VP2O7 (C2/c): calculated and measured properties

Néel temperature: experiment: 1.93 K (from the ³¹P NMR relaxation rate, on a polycrystal) | calculated: r2SCAN+U 1.2 K
Volume: experiment: 12.21 Å³/atom (diffraction) | calculated: DFT-PBE 13.19 Å³/atom; DFT (r2SCAN) 12.09 Å³/atom; r2SCAN+U 12.1 Å³/atom